Task: estimate the HSE06 result for the (001) surface of manganese(IV) selenite (P21/c) (top layer half a layer of Mn, then O, from the bulk band edges).
Answer: valence band maximum below the vacuum level 8.91 eV

Q: What does HSE06 give for a vacancy–niobium defect pair (V_Zr–Nb_Zr) in baddeleyite (zirconium(IV) oxide) (remark: the host may rearrange around Nb_Zr–v_Zr(0))?
A: The metastable (0/-) thermodynamic transition level above the valence band edge is 2.14 eV and the metastable (0/-) thermodynamic transition level below the conduction band edge is 3.06 eV.

Q: What does r²SCAN with HSE06 band edges give for a sulfur-on-phosphorus substitution (S_P) in alpha-cadmium diphosphide (site 4a at 0.01 0.73 0.15)?
A: The unpaired electron count at charge +1 is 0.00, the unpaired electron count at charge 0 is 1 and the unpaired electron count at charge -1 is 0.00.

Q: What does r2SCAN give for the (100) surface of CaMn4Al8 (I4/mmm) (top layer CaAl4, then Al and, on the other side, top layer Al, then Al and 4 Mn)?
A: The surface energy averaged over both terminations is 1.34 J/m2 and the mean tensile surface stress τ (in-plane average) is 0.3 N/m.

Q: What does r²SCAN with HSE06 band edges give for an indium-on-cadmium substitution (In_Cd) in cadmium silicon diphosphide (I-42d) (in the growth that favours it most)?
A: The formation energy for EF in the middle of the band gap is 0.01 eV.

Task: estimate the r2SCAN result for the (110) surface of Ca2Pd2Al (C2/c) (top layer Ca, then Pd).
Answer: surface energy γ 0.94 J/m2

Task: estimate the r²SCAN with HSE06 band edges result for the sulfur vacancy (V_S) in Mg4CdS5 (I-4m2) (site 4f at 0 0.5 0.05).
Answer: (2+/0) thermodynamic transition level above the valence band edge 1.63 eV, (2+/0) thermodynamic transition level below the conduction band edge 2.10 eV, (0/-) thermodynamic transition level above the valence band edge 3.72 eV and (0/-) thermodynamic transition level below the conduction band edge 0.01 eV

Q: What does r2SCAN give for the (100) surface of CoGeS (P21/c) (top layer S, then Co)?
A: The surface energy γ is 1.13 J/m2.

Task: estimate the r2SCAN result for the (101) surface of Ti4GeSi7 (I212121) (top layer half a layer of Ti, then Si and Ge).
Answer: surface energy averaged over both terminations 1.92 J/m2 and mean tensile surface stress τ (in-plane average) 0.8 N/m

Q: What does r²SCAN+rVV10 with HSE06 band edges give for Mg on Ga's site in HgGa4Sb4Te (R3m) (site 3a at 0 0 0.2, in the growth that favours it most)?
A: The ΔEf(q = 0) with the Fermi energy at the VBM is 1.44 eV and the ΔEf(q = -1) with the Fermi energy at the VBM is 1.46 eV.

Task: estimate the HSE06 result for the iron vacancy (V_Fe) in MoFe2P12 (Pbcn) (remark: further charges may be stable).
Answer: (0/-) thermodynamic transition level above the valence band edge 0.49 eV and (0/-) thermodynamic transition level below the conduction band edge 0.15 eV

Q: What does HSE06 give for the (11-1) surface of Be2Ge2As3P (C2) (top layer As, then BeGe, from the bulk band edges)?
A: The valence band maximum below the vacuum level is 5.36 eV.

Task: estimate the r2SCAN result for a dilute Ga dopant in DyRu2Si2 (I4/mmm) (remark: it replaces Si).
Answer: ΔH_sol at saturation 0.16 eV and misfit volume ΔV 3.1 Å³ per solute atom

Q: What does HSE06 give for the (001) surface of SrLaAgSeS2 (Cmcm) (ending in half a plane of SrAgSe over S, from the bulk band edges)?
A: The valence band maximum below the vacuum level is 5.80 eV.

Experimentally, SrTiO3 (cubic perovskite, Pm-3m) has an ionisation energy of 7.5 eV ((001) face, photoelectron spectroscopy).
Q: What does HSE06 give for the (100) surface of strontium titanium trioxide (P4mm) (top layer SrO, then TiO2, from the bulk band edges)?
A: The valence band maximum below the vacuum level is 4.34 eV.

Q: What does r2SCAN give for the (20-1) surface of monoclinic trinickel tetraselenide (top layer half a layer of Ni, then Se)?
A: The surface energy averaged over both terminations is 0.53 J/m2 and the mean tensile surface stress τ (in-plane average) is 1.5 N/m.

Q: What does r2SCAN give for the (001) surface of Y2CuZn2 (C2/m) (top layer Zn, then Cu)?
A: The vacuum work function is 4.15 eV.

Task: estimate the r²SCAN+rVV10 with HSE06 band edges result for hydrogen at an interstitial site (H_i) in AgIn2SbTe2 (Cmc21) (in the growth that favours it most) (remark: further charges may be stable).
Answer: ΔEf(q = +1) with the Fermi energy at the VBM 0.97 eV and ΔEf(q = -1) with the Fermi energy at the VBM 1.87 eV

Task: estimate the r2SCAN result for the (11-21) surface of ε-tungsten hemicarbide (top layer half a layer of C, then 3 W).
Answer: half the trace of the surface stress tensor (tensile positive) 2.5 N/m

Q: What does r²SCAN with HSE06 band edges give for a europium-on-strontium substitution (Eu_Sr) in Sr2TeF2 (I4/mmm)?
A: The (+/0) thermodynamic transition level above the valence band edge is 0.51 eV and the (+/0) thermodynamic transition level below the conduction band edge is 2.61 eV.

Task: estimate the r²SCAN with HSE06 band edges result for a chlorine-on-oxygen substitution (Cl_O) in zirconium tungstate (P213) (site 4a at 0.48 0.48 0.48) (remark: further charges may be stable).
Answer: zero-phonon transition energy for hole capture by the q = 0 defect 3.88 eV, reorganisation energy λ for hole capture by a centre of charge 0 0.81 eV, ⟨ħω⟩ (h⁺ capture, initial q = 0) 99 meV, HR factor S, lower limit (h⁺ capture, charge state 0) 8.2, classical energy barrier for hole capture by multiphonon emission at charge 0 2.92 eV and peak emission energy Eem for hole capture at charge 0 (if radiative) 3.08 eV

Task: estimate the r2SCAN result for the (101) surface of Fe7Co (P4/mmm) (top layer half a layer of Fe, then 2 Fe and FeCo).
Answer: surface energy γ 2.75 J/m2

Q: What does r²SCAN+rVV10 give for the (10-2) surface of BiSbTe3 (P21/m) (top layer Te, then BiTe, Sb and Te)?
A: The vertical relaxation of surface tellurium (negative towards the centre of the slab) is 0.24 Å.

Task: estimate the HSE06 result for the (110) surface of Sr3Ta2O8 (C2/c) (top layer SrO2, then O, from the bulk band edges).
Answer: electron affinity χ 0.07 eV

Task: estimate the r²SCAN+rVV10 with HSE06 band edges result for the calcium vacancy (V_Ca) in Ca3SnTe4 (P4/mmm) (site 1a at 0 0 0, in the growth that favours it most).
Answer: formation energy for EF in the middle of the band gap -0.44 eV

Q: What does HSE06 give for the (01-1) surface of calcium metagermanate wollastonite (top layer O, then 2 O, from the bulk band edges)?
A: The valence band maximum below the vacuum level is 8.24 eV.

Task: estimate the r²SCAN with HSE06 band edges result for hydrogen at an interstitial site (H_i) in dipotassium disilicate (Cc).
Answer: unpaired electron count at charge +1 0.00, unpaired electron count at charge 0 1 and unpaired electron count at charge -1 0.00

Task: estimate the r²SCAN+U result for the (310) surface of NbVO4 (I41md) (top layer 2 O, then 2 O, NbV and 2 O and, on the other side, top layer 2 O, then NbV).
Answer: surface energy averaged over both terminations 1.17 J/m2, height of occupied surface states above the valence-band maximum (VBM) 0.64 eV and mean tensile surface stress τ (in-plane average) 0.7 N/m

Q: What does r²SCAN+U give for the (110) surface of NaCrSi2O6 (C2/c) (ending in O over CrO)?
A: The μ_loc (topmost Cr atoms) is 2.31 μB.

Task: estimate the HSE06 result for hydrogen at an interstitial site (H_i) in Ba3In2O6 (I4/mmm).
Answer: (+/-) thermodynamic transition level above the valence band edge 1.98 eV and (+/-) thermodynamic transition level below the conduction band edge 0.12 eV

Task: estimate the DD-RSH-CAM result for an iron-on-carbon substitution (Fe_C) in 4H-carborundum (site 2a at 0 0 0.19).
Answer: (3+/2+) thermodynamic transition level above the valence band edge 0.98 eV, (3+/2+) thermodynamic transition level below the conduction band edge 2.38 eV, (2+/+) thermodynamic transition level above the valence band edge 1.60 eV, (2+/+) thermodynamic transition level below the conduction band edge 1.76 eV, (-/2-) thermodynamic transition level above the valence band edge 3.21 eV and (-/2-) thermodynamic transition level below the conduction band edge 0.14 eV

Q: What does RPA+ on HSE06's orbitals give for Ni migration by the interstitial mechanism in SiGe (ordered zinc-blende, charge 0)?
A: The Em (3D) is 0.32 eV.